CsSbCl6 (space group R-3), +1.2% biaxial strain in the (0001) plane; HSE06 hybrid DFT; computed direct band gap 3.416 eV
Li2MgSnTe4 (space group I-4, tetragonal); SevenNet-l3i5 (machine-learned potential); bulk modulus K 26 GPa
Hf2NbSe2Te4 (space group P3m1, trigonal), +1.5% uniaxial strain parallel to [11-20]; r2SCAN+D3(BJ)-ATM; computed energy band gap 0.00 eV
Hg2GeTe4 (space group I-4), +3.38% shear strain between [001] and [100]; DFT (PBEsol) (remark: doubtful: the gap is so narrow that the bands may be crossed or inverted); computed energy band gap 0.03 eV [measured: unstrained Hg2GeTe4 (I-4): band gap = 0.4 eV (polycrystal, Goldsmid-Sharp estimate from the measured Seebeck maximum)]
Ca4PBiBr2 (space group P2/m); r2SCAN meta-GGA; direction-averaged hole mass m_h (harmonic mean) 0.469 m_e
As2B3Sb (space group P3m1, trigonal), (10-10) in-plane biaxial strain of -1.5%; HSE06 hybrid DFT; computed energy band gap 1.15 eV
LaNbO4 (space group F-43m); DFT (PBEsol); static k value 5.0 [measured: LaNbO4 (C2/c): static permittivity = 19.3 (microwave dielectric ceramic)]
ordered Sr0.5Ca0.5Te (space group R-3m, rhombohedral); AM05 (remark: doubtful: it includes the strain energy of another functional's geometry); energy per atom referenced to the P4/mmm structure -14.41 meV/atom
Ce2Rh (space group R-3m, rhombohedral); DFT (PBEsol); enthalpy of formation -0.36 eV/atom
Au2Ga2GdSr (space group P-3m1, trigonal); DFT (PBEsol); lowest optical phonon frequency at Γ (imaginary shown as negative) 67.75 cm^-1
Nb4W (space group P-1, triclinic); WC; electronic density of states near the Fermi level (within about 0.4 eV) 1.152 states/eV per atom
MgRhTiTl (space group F-43m, cubic); DFT-LDA; enthalpy of formation -0.23 eV/atom
InSbSe3 (space group Cmc21, orthorhombic); PET-OMat-S+D3(BJ) (machine-learned potential); lowest optical phonon frequency at Γ (imaginary shown as negative) 37.96 cm^-1
O2Sr (space group Pna21, orthorhombic); MN12-SX; computed energy band gap 5.82 eV
L12 Pt3Ti (space group Pm-3m, cubic); MGGAC; computed energy band gap 0.00 eV
Cu2GeHgSe2Te2 (space group Fmm2, orthorhombic), (010) in-plane biaxial strain of -0.8%; r2SCAN meta-GGA; cell volume per atom 25.7 Å^3/atom